Crystal; Symmetry; Case; Method; Remark; ω_max(Γ) [cm-1]; measured
GaAl₂BP₄; Pmm2; -; PBEsol; without LO-TO splitting; 649; -
methane; I4̄3m; at a pressure of 0.5 GPa; rVV10; without LO-TO splitting; 3074; -
C₉Si; R3m; -; PET-OMat-S (machine-learned potential); without LO-TO splitting; 1282; -
zinc blende aluminum antimonide; -; (001) in-plane biaxial strain of -3.6%; PET-MAD-S 1.6 (machine-learned potential); without LO-TO splitting; 321; unstrained AlSb (F-43m): highest zone-centre phonon = 319 cm⁻¹ (infrared reststrahlen reflectivity)